## Pb₃SnHgS₅ [R3m]
GW (G0W0@r²SCAN) results
theoretical minimum vertical band gap: 0.749 eV

## Pd₄In₃ [R3̄], ε_[11̄00] = +2.25%, uniaxial
GGA-PBEsol results
atomic volume: 16.8 Å³ per atom

## ScFeC₂ [Amm2], (001) in-plane biaxial strain of +1.6%
r²SCAN results
remark: doubtful
M_orb for the most magnetic atomic species: 0.044 μ_B
total energy per atom referenced to zero strain: 4.428 meV/atom
average in-plane stress (σ_xx + σ_yy)/2 (tensile > 0): 4.164 GPa

## LiLaTe2 [R-3m]
sX-LDA results
atomic volume: 30.0 Å³ per atom

## HfNb₂Pd₁₅Si₃ [Cmmm]
r²SCAN+SOC results
electronic DOS in a window of about ±0.4 eV centered on the Fermi energy: 0.590 states/eV per atom

## wurtzite ZnS, (112̄0) in-plane biaxial strain of +3%
GGA-PBEsol results
atomic volume: 19.9 Å³ per atom
lab value: unstrained ZnS (P63mc): volume = 19.81 Å³/atom (diffraction)

## ZrMoSe4 [Cm]
GGA-PBEsol results
remark: doubtful: it includes the strain energy of another functional's geometry
formation energy from the elements: -0.87 eV per atom

## PbCdSe2 [Amm2]
HSE06 results
remark: doubtful: so small a gap may close between the k-points
theoretical band gap: 0.03 eV

## V₅Ge [Cmmm], (100) in-plane biaxial strain of +1.5%
HSE06 results
theoretical band gap: 0.00 eV

## Y₂Zn₂In [P4/mbm]
GGA-PBEsol results
D_calc: 6.412 g/cm³
mean nearest-neighbour distance: 2.754 Å
cell length a: 7.119 Å
c-axis length: 4.327 Å
first-shell ⟨d⟩ at the Zn site: 2.494 Å

## Fe7Sn7F34 [C2/m]
PBEsol0 results
remark: not the ground state
total magnetic moment per atom: 0.71 μ_B/atom

## Nb2V2B3 [C2/m]
r²SCAN results
formation energy from the elements: -0.44 eV per atom

## ordered PbZn₂S₀.₅Se₂.₅ [Cm], lattice fixed to that of Cd₂Zn₄SSe₅
HSE06 results
theoretical band gap: 1.77 eV

## Mn₂CoGe [P4/mmm], (001) in-plane biaxial strain of +1.5%
LDA results
theoretical band gap: 0.00 eV

## TiNi₂Si₃ [R3m]
HLE17 results
electronic DOS in a window of about ±0.2 eV centered on the Fermi energy: 0.372 states/eV per atom

## Pt6HfGe4 [P-6m2]
GGA-PBEsol results
atomic volume: 16.1 Å³ per atom

## TaMo₁₅ [Pm3̄m], (001) in-plane biaxial strain of +1.5%
r²SCAN results
electronic DOS in a window of about ±0.4 eV centered on the Fermi energy: 0.574 states/eV per atom
average in-plane stress (σ_xx + σ_yy)/2 (tensile > 0): 8.068 GPa

## As₄Te₂S [R3̄m]
PET-OMat-S+D3(BJ) (machine-learned potential) results
remark: doubtful: it relaxed to a cell whose proportions differ from the given one's by over 8%
formation energy from the elements: -0.04 eV per atom

## Ga₂SSe₂ [P3̄m1]
rev-vdW-DF2 results
electronic DOS in a window of about ±0.2 eV centered on the Fermi energy: 0.372 states/eV per atom

## ordered Sn₀.₈Ge₀.₂Te [R3̄m]
r²SCAN results
remark: doubtful: the gap is so narrow that the bands may be crossed or inverted
theoretical minimum vertical band gap: 0.139 eV

## Au₅Co [Cmmm], opposite spins on successive (110) layers
GGA-PBEsol results
D_calc: 17.97 g/cm³
mean nearest-neighbour distance: 2.792 Å

## InAl3Sb2As2 [R3m], -2.25% biaxial strain in the (0001) plane
HSE06 results
out-of-plane strain normal to (0001): 1.212 %

## Cu6ZnGa [P-6m2]
SOGGA11 results
electronic DOS in a window of about ±0.2 eV centered on the Fermi energy: 0.348 states/eV per atom

## Mg3Zn4Se7 [R3m]
GGA-PBEsol results
compression modulus: 56 GPa

## SnV₂S₅Te [P3m1], (0001) in-plane biaxial strain of +1.5%
vdW-DF2 results
total magnetic moment per atom: 0.22 μ_B/atom

## PtTaNbTe₆ [Cm]
r²SCAN+rVV10 results
atomic volume: 27.4 Å³ per atom

## CoInGe [P4/nmm]
r²SCAN results
formation energy from the elements: -0.03 eV per atom

## Ca3Ag2Sn [P4/mmm]
rMS-RPBEl results
electronic DOS in a window of about ±0.2 eV centered on the Fermi energy: 0.520 states/eV per atom

## CuAgSbO₃ [Pc]
BEEF-vdW results
remark: doubtful
hole effective mass (harmonic mean over directions): 3.009 m_0

## Ba₂SnIn [Cm]
PET-MAD-S 1.6 (machine-learned potential) results
formation energy from the elements: -0.58 eV per atom

## Al₄NPAs₂ [P4̄m2]
PET-MAD-S 1.6 (machine-learned potential) results
Hill-averaged shear modulus G_H: 54.98 GPa
aggregate Young's modulus Y (VRH): 136.6 GPa
stiffness matrix element C11: 168.9 GPa
stiffness matrix element C12: 34.41 GPa
stiffness matrix element C13: 63.60 GPa
stiffness matrix element C33: 133.5 GPa

## La₃Hg₃Bi₄ [I4̄3d]
MACE-MPA-0 (machine-learned potential) results
compression modulus: 49 GPa